Calculated properties

As measured, MgTiO3 (R-3) has a Debye temperature of 687 K (from elastic constants, from the density and sound velocities measured by Liebermann). As measured, MgTiO3 (ilmenite structure, R-3) has a longitudinal speed of sound of 8.38 km/s (polycrystal) and a transverse speed of sound of 4.49 km/s (polycrystal). Within SCAN, MgTiO3 (Pm-3m) is found to have a Poisson's ratio (Hill average) of 0.290, a longitudinal speed of sound in a polycrystal of 9.674 km/s, a transverse speed of sound in a polycrystal of 5.261 km/s and an elastic Debye temperature of 784.3 K. Within DFT-PBEsol, Cd3Na (Pm-3m) is found to have a Poisson's ratio (Hill average) of 0.343, a longitudinal speed of sound in a polycrystal of 2.888 km/s, a transverse speed of sound in a polycrystal of 1.412 km/s and an elastic Debye temperature of 168.5 K. cubic HfPbO3 (Pm-3m) (Pmmm initial structure) was studied in SevenNet-l3i5 (machine-learned potential), where its Poisson's ratio (Hill average) equals 0.287, its longitudinal speed of sound in a polycrystal equals 5.236 km/s, its transverse speed of sound in a polycrystal equals 2.862 km/s and its elastic Debye temperature equals 391.0 K. TiSiO4 (F-43m) was studied in DFT-PBE, where its Poisson's ratio (Hill average) equals 0.394, its longitudinal speed of sound in a polycrystal equals 8.812 km/s, its transverse speed of sound in a polycrystal equals 3.693 km/s and its elastic Debye temperature equals 450.8 K. As measured, AlN (P63mc) has a Poisson's ratio of 0.25 (ceramic, 298 K), a longitudinal speed of sound of 10500 m/s (ceramic) and a transverse speed of sound of 6.27 km/s (typical polycrystalline ceramic, density 3.23 g/cm3). As measured, AlN (hexagonal, P63mc) has a Debye temperature of 950 K (from elastic constants, from polycrystalline elastic constants). Within DFT-PBEsol, rock salt AlN is found to have a Poisson's ratio (Hill average) of 0.164, a longitudinal speed of sound in a polycrystal of 11.75 km/s, a transverse speed of sound in a polycrystal of 7.452 km/s and an elastic Debye temperature of 1206 K. Experimentally, unstrained InN (P63mc) has a Debye temperature of 660 K (calorimetric, fit over narrow temperature range, heat capacity Debye fit). Within vdW-DF2, rock salt InN (Fm-3m) (same cell size and shape as ScN) is found to have a Poisson's ratio (Hill average) of 0.281, a longitudinal speed of sound in a polycrystal of 6.964 km/s, a transverse speed of sound in a polycrystal of 3.845 km/s and an elastic Debye temperature of 555.9 K. cubic perovskite MgRbF3 (Pm-3m) was studied in SevenNet-0 (machine-learned potential), where its Poisson's ratio (Hill average) equals 0.249, its longitudinal speed of sound in a polycrystal equals 5.369 km/s, its transverse speed of sound in a polycrystal equals 3.104 km/s and its elastic Debye temperature equals 424.8 K. Measurements on HfC (Fm-3m) find a Poisson's ratio of 0.166 (ceramic) and a Debye temperature of 552 K (NaCl type, from elastic constants). Within DFT-PBE, NaCl-type HfC is found to have a Poisson's ratio (Hill average) of 0.191, a longitudinal speed of sound in a polycrystal of 6.214 km/s, a transverse speed of sound in a polycrystal of 3.842 km/s and an elastic Debye temperature of 543.9 K.